tetragonal LiScMg2Cr4Si4 in P4/nmm, tetragonal by r2SCAN meta-GGA -> bulk modulus 68 GPa
hexagonal WReC2 in P-6m2, hexagonal by r2SCAN meta-GGA -> bulk modulus 420 GPa
epsilon-FeSi in P213 by r2SCAN meta-GGA -> bulk modulus 197 GPa [experimental value: bulk modulus = 168.9 GPa (ultrasonic interferometry with synchrotron X-rays)]
orthorhombic CuZnVO4 in I2_12_12_1, orthorhombic by r2SCAN+U+rVV10 -> bulk modulus 123 GPa